[PBE0@PBE] GaAl3O6 (space group R3): theoretical largest eigenvalue gap in the neighborhood of the Fermi level = 7.409 eV, theoretical E_LUMO − E_HOMO = 7.409 eV; vs experiment: GaAl3O6 (alloy, R-3c): band gap 7.88 eV (film, XPS energy-loss onset)
[r2SCAN] TaP (space group P-6m2), (11-20) surface, 11.5 Å film: average DOS within approximately ±0.2 eV of the Fermi level = 0.337 states/eV per atom
[PET-OMat-S (machine-learned potential)] MgSc2V2Cd (space group Cmmm) (remark: without LO-TO splitting): highest phonon wavenumber at q = 0 (without LO–TO splitting) = 263 cm-1
[LDA] SnGe3SSe3 (space group Pm), Bi on the Ge site (next to 1 S and 2 Se), 1 out of 12 (remark: doubtful: it includes the strain energy of another functional's geometry): ΔE_sub = 0.6 eV
[WC] TaNbSi2C4 (space group P3m1), Ga on the Si site (site 1 of 2), 1 out of 8 (remark: doubtful: it includes the strain energy of another functional's geometry): ΔE_sub = 0.8 eV
[r2SCAN] PdAs2 (space group Pa-3), P on the As site, 1 out of 16: ΔE_sub = 0.0 eV
[PW91] Mn3Ir, (0001)-oriented film, about 8 Å thick, with magnesium in place of the outermost manganese: average DOS within approximately ±0.2 eV of the Fermi level = 0.908 states/eV per atom
[HSE06@PBE] HfZrO4 (space group P-4m2), neutral O monovacancy (next to 2 Zr), 24-atom simulation cell: theoretical largest eigenvalue gap in the neighborhood of the Fermi level = 3.656 eV, theoretical E_LUMO − E_HOMO = 2.072 eV
[PBEsol] GaAlPSb (space group R3m): average DOS within approximately ±0.4 eV of the Fermi level = 0.061 states/eV per atom
[PBEsol] Na6MnCl8 (space group Fm-3m), neutral Cl vacancy (5-fold site), 30-atom cell: mean radial shift ⟨Δr⟩ of the defect's first neighbours (negative if inward) = 0.010 angstrom, largest host-atom relaxation distance = 0.135 angstrom
[LDA] beta-GaSe (space group P63/mmc), sheet, 1 layer: ionization potential (IP) = 6.1 eV; vs experiment: GaSe (P-6m2): ionisation energy 5.4 eV (ultraviolet photoemission in ultrahigh vacuum)
[LDA] FeCo3PtNi3 (space group P-4m2): average DOS within approximately ±0.4 eV of the Fermi level = 1.172 states/eV per atom, spin polarization near the Fermi level = -47.62 %, maximum atom-resolved spin moment = 2.606 Bohr magnetons
[PBEsol] Au4Pb2AsP2Sb (space group Cm) (remark: doubtful: the cell and its end members may not have kept one structure): E_mix (ref. Au4Pb2P3Sb and Au4Pb2As3Sb, both Cm) = -0.537 meV atom⁻¹
[PBE+D3(BJ)] Ga4SeS3 (space group Cm), sheet, 2 layers: energy of cleavage = 0.3 J/m2
[PBEsol] TiVSi4 (space group Amm2), (010) surface, 8.6 Å film: average DOS within approximately ±0.2 eV of the Fermi level = 0.553 states/eV per atom
[PET-OMat-S (machine-learned potential)] TaTiC2 (space group P4/mmm), neutral Ta-on-Ti antisite defect, 32-atom cell, μi = μi(pure element): formation energy E_f = 0.6 eV
[PBEsol] CoSi2(110) slab (space group P4/mmm), 7.6 Å slab: theoretical bandgap = 0.0 eV
[LDA] K3Na2Cl5 (space group Immm), (100) surface, 8.3 Å film: electron affinity (EA) = 1.4 eV
[PBEsol] As3N5 (space group Imm2): bulk elastic modulus = 91 GPa
[HSE06@PBE] InGa3S4, 2D sheet: theoretical bandgap = 3.2 eV
[PBE+D3(BJ)] HfTiN2Cl2 (space group Pmm2), neutral N monovacancy (site 1 of 2), 24-atom simulation cell (remark: doubtful: the moment doesn't fit the electron count, so bands are partly filled on this k-mesh): total spin moment per cell = 0.556 Bohr magnetons, maximum atom-resolved spin moment = 0.136 Bohr magnetons
[LDA (VWN)] hcp Ru (space group P63/mmc), (10-10) surface, 7.0 Å film (remark: doubtful: it includes the strain energy of another functional's geometry): surface energy σ = 3.5 J/m2
[PBE+D3(BJ)] Sn3S4Se2 (space group Cm), 2D sheet, 2-layer slab (remark: doubtful): ionization potential (IP) = 6.0 eV
[r2SCAN] In3NP2(11-20) slab (space group P3m1), 7.9 Å slab: ionization potential (IP) = 5.4 eV